Calculated properties

crystal, symmetry, case, observed, method, result
Rh, Fm-3m, -, volume 13.75 Å³/atom (diffraction), BLYP, average volume per atom 14.9 Å3/atom
BiSb3Te6, R3m, +1.2% uniaxial strain along [1-100], -, PBE+D3(BJ), E(ε) − E(0) 0.713 meV atom⁻¹; tension-positive uniaxial stress 0.596 GPa